Calculated properties

As measured, Ga0.75Al0.25As (alloy, F-43m) has a band gap of 1.81 eV (film, 300 K, direct, reflectivity). HSE06 predicts that a Si-on-Ga substitution (Si(Ga)) (site 1 of 2) in AlAs4Ga3 [#115] (Si doping level: 16.7%) (remark: doubtful: differences from other cells or methods may come from unequal k-meshes, smearings or other settings) has a computed widest DOS gap near the Fermi level EF of 1.262 eV.

In experiments on undoped LiNbO3 (R3c), the optical gap is 3.78 eV. r²SCAN predicts that Hf substituting for Nb in LiNbO3 [Pm] (1 in 6) has a computed widest DOS gap near the Fermi level EF of 1.531 eV and a computed energy of the lowest unoccupied state relative to the highest occupied state of 0.934 eV.

r2SCAN+D3(BJ) gives a Hg-on-Al substitution (Hg(Al)) (site 1 of 2) in Al2In5Sb7 [#8] (1-in-6 replacement) a computed widest DOS gap near the Fermi level EF of 0.410 eV and a computed energy of the lowest unoccupied state relative to the highest occupied state of 0.000 eV.

MGGAC predicts that Al2Ga2InP5 [#8] has a computed widest DOS gap near the Fermi level EF of 2.209 eV and a computed energy of the lowest unoccupied state relative to the highest occupied state of 2.209 eV.

Experiment gives Ba5Nb4O15 (P-3m1) a band gap of 3.78 eV (powder, diffuse reflectance). LDA+U predicts that hexagonal perovskite Ba5Nb4O15 has a computed widest DOS gap near the Fermi level EF of 2.666 eV and a computed energy of the lowest unoccupied state relative to the highest occupied state of 2.666 eV.

OFR2 gives neutral F at an interstitial site (F(i)) in Ga2N4ScY [#10] (cell size N_atoms = 32) a computed widest DOS gap near the Fermi level EF of 1.227 eV and a computed energy of the lowest unoccupied state relative to the highest occupied state of 0.000 eV.

HSE06 predicts that neutral Ge on the Sr site (Ge(Sr)) in GeN2Sr [#122] (cell size N_atoms = 32) has a computed widest DOS gap near the Fermi level EF of 2.519 eV and a computed energy of the lowest unoccupied state relative to the highest occupied state of 2.519 eV.

HSE06 predicts that a Se-on-Br substitution (Se(Br)) (site 1 of 4) in Br4CsTl [#19] (Se doping level: 6.25%) (remark: doubtful: a missing or small moment may come from starting with too little spin, or none) has a computed widest DOS gap near the Fermi level EF of 0.845 eV, a computed energy of the lowest unoccupied state relative to the highest occupied state of 0.000 eV, a net spin magnetisation per cell of 0.000 μ_B and a highest spin moment of any atom of 0.000 μ_B.

HISS predicts that neutral Hg on the S site (Hg(S)) in Cd2HgSTe2 [#119] (cell size N_atoms = 30) has a computed widest DOS gap near the Fermi level EF of 0.720 eV, a computed energy of the lowest unoccupied state relative to the highest occupied state of 0.355 eV, a net spin magnetisation per cell of 2 μ_B and a highest spin moment of any atom of 0.198 μ_B.

HSE06 gives neutral Mg on the Zn site (Mg(Zn)) (site 3 of 5) in MgS5SeZn5 [#8] (cell size N_atoms = 36) a computed widest DOS gap near the Fermi level EF of 3.197 eV and a computed energy of the lowest unoccupied state relative to the highest occupied state of 3.197 eV.

HSE06 gives AgZn2AlSe4 [I-42m] a computed widest DOS gap near the Fermi level EF of 2.212 eV and a computed energy of the lowest unoccupied state relative to the highest occupied state of 2.212 eV.

DSH gives O3PY3 [#2] a computed widest DOS gap near the Fermi level EF of 2.429 eV and a computed energy of the lowest unoccupied state relative to the highest occupied state of 2.429 eV.

In the lab, undoped AlCuTe2 (I-42d) shows a band gap of 2.06 eV. HSE12s predicts that a Hf-on-Cu substitution (Hf(Cu)) in chalcopyrite AlCuTe2 (1-in-10 replacement) (remark: doubtful) has a computed widest DOS gap near the Fermi level EF of 1.101 eV.

HSE06 predicts that a neutral P-on-N antisite in Ga2AlN2P [Imm2] (30-atom cell) has a computed widest DOS gap near the Fermi level EF of 1.251 eV and a computed energy of the lowest unoccupied state relative to the highest occupied state of 1.251 eV.

HSE06 gives a S-on-As substitution (S(As)) (site 1 of 2) in Al7As2InP6 [#8] (1-in-4 replacement) a computed widest DOS gap near the Fermi level EF of 1.763 eV and a computed energy of the lowest unoccupied state relative to the highest occupied state of 0.000 eV.

LDA gives a neutral Zn-on-Mg antisite (site 1 of 2) in Mg2Cd3Zn3O8 [Pm] (32-atom cell) a computed widest DOS gap near the Fermi level EF of 0.460 eV and a computed energy of the lowest unoccupied state relative to the highest occupied state of 0.460 eV.